orthorhombic perovskite O3SrZr (#62), (001)-oriented surface, slab thickness = 5.8 Å by PBEsol → electron affinity 1.98 eV
wurtzite MgO (P63mc), (10-10) surface, 11.5 Å film by LDA → electron affinity 2.77 eV [observed: MgO (rocksalt, Fm-3m): electron affinity 0.85 eV (300 K)]
Mo2S6W (#8), sheet, 1L by LDA → electron affinity 4.37 eV
rhombohedral GeSe (R3m), sheet, 2 layers by rev-vdW-DF2 (remark: doubtful) → electron affinity 4.76 eV [observed: GeSe (Pnma): electron affinity 4.27 eV (ionisation energy less the band gap)]
t-O2Zr, (100)-oriented surface, slab thickness = 9.0 Å by HSE06 → electron affinity 1.55 eV [observed: O2Zr (phase not stated): electron affinity 2.07 eV]
BiSb3Sn2Te8 (#8), sheet, 1L by revPBE → electron affinity 4.21 eV
GaIn5Se6 (#8), sheet, 1L by PBE+D3(BJ) (remark: doubtful) → electron affinity 4.39 eV
rocksalt ClNa (#225), (110)-oriented surface, slab thickness = 9.9 Å by PBE → electron affinity 1.88 eV [observed: ClNa (Fm-3m): electron affinity 0.5 eV]
GeBi2Te4 (R-3m), sheet, 1 layer by r2SCAN+rVV10 → electron affinity 4.17 eV
AsCsF6 (#148), (11-20)-oriented surface, slab thickness = 7.4 Å by PBE → electron affinity 3.38 eV
K2Te (#225), (111)-oriented surface, slab thickness = 9.5 Å by HSE06@PBE → electron affinity 1.30 eV
ferroelectric NNaO2, (010)-oriented surface, slab thickness = 11.0 Å by r²SCAN → electron affinity 4.22 eV